Task: estimate the r²SCAN+rVV10 result for AlTi₂ScC (P4/mmm, #123).
Answer: magnetic moment 0.00 μB per atom

Q: What does r²SCAN+rVV10 give for GeH₄ (I4̄3m, #217)?
A: The formation energy is 0.11 eV per atom.

Task: estimate the r²SCAN+rVV10 result for Y₆C₃I₇ (Cm, #8).
Answer: volume 28.2 Å³ per atom

Q: What does DFT-r2SCAN give for corundum-type Ti2O3 (R-3c)?
A: The magnetic moment is 0.00 μB per atom.

Task: estimate the r²SCAN+rVV10 result for Cs2NaBP2 (C2/m).
Answer: volume 31.2 Å³ per atom

Task: estimate the DFT-r2SCAN result for Al₄DyLa (F4̄3m, #216).
Answer: density 5.34 g/cm³, energy above competing phases 28 meV/atom and states at Fermi level 0.81 per eV per atom

Q: What does DFT-HSE06 give for Ga3SbP2 (Cc)?
A: The calculated least direct gap is 1.74 eV and the density is 4.75 g/cm³.
In the lab, Ga3SbP2 (alloy, F-43m) shows a band gap of 1.7 eV (film, spectroscopic ellipsometry).

Q: What does r²SCAN+rVV10 give for Cl₂O (I4₁/amd, #141)?
A: The density is 2.29 g/cm³, the energy above competing phases is 290 meV/atom and the cohesive energy is 1.69 eV/atom.

Task: estimate the r²SCAN+rVV10 result for AlZnLa (Imma, #74).
Answer: magnetic moment 0.00 μB per atom

Task: estimate the DFT-HSE06 result for SrLiN (P4₂/mmc, #131).
Answer: calculated least direct gap 1.76 eV

Task: estimate the DFT-r2SCAN result for ZrCu2Cd (Fm-3m).
Answer: calculated band gap 0.00 eV

Q: What does DFT-HSE06 give for Na₂S₂O₈ (P1̄, #2)?
A: The calculated band gap is 6.13 eV.

Task: estimate the DFT-r2SCAN result for CdAu₂Zr (Fm3̄m, #225).
Answer: volume 19.0 Å³ per atom

Q: What does r²SCAN+rVV10 give for Zn₂HgS₃ (Cmc2₁, #36)?
A: The lowest optical vibration at Γ is 36 cm⁻¹ and the highest vibration at Γ, with the longitudinal shift is 344 cm⁻¹.

Q: What does DFT-PBEsol give for BaNi2Si (Pmmn)?
A: The ratio of the highest to the lowest resistivity by direction is 9.67, the phonon-limited resistivity at 300 K along the best direction is 12.96 μΩ cm, the resistivity at 300 K of a square wire 8 nm wide is 20.5 μΩ cm, the Drude lifetime of the electrons at 300 K is 18.5 fs, the plasma energy in PBEsol is 3.60 eV and the phonon-limited resistivity at 77 K by Ziman's formula is 3.40 μΩ cm.

Q: What does DFT-PBEsol give for HgAg₂Pd (P4/mmm, #123)?
A: The phonon-limited resistivity at 300 K is 4.9 μΩ cm.